Simulation summary

| compound | space group | case | theory | remark | ω_max(Γ) [cm-1] | experimental value |
|---|---|---|---|---|---|---|
| BiBr6CsPb | P312, #149 | - | r²SCAN | without LO-TO splitting | 150 | - |
| rocksalt InN | - | -1.6% equibiaxial strain in (110) | SOGGA | without LO-TO splitting | 343 | InN (F-43m): highest zone-centre phonon 457 cm⁻¹ (film, Raman scattering) |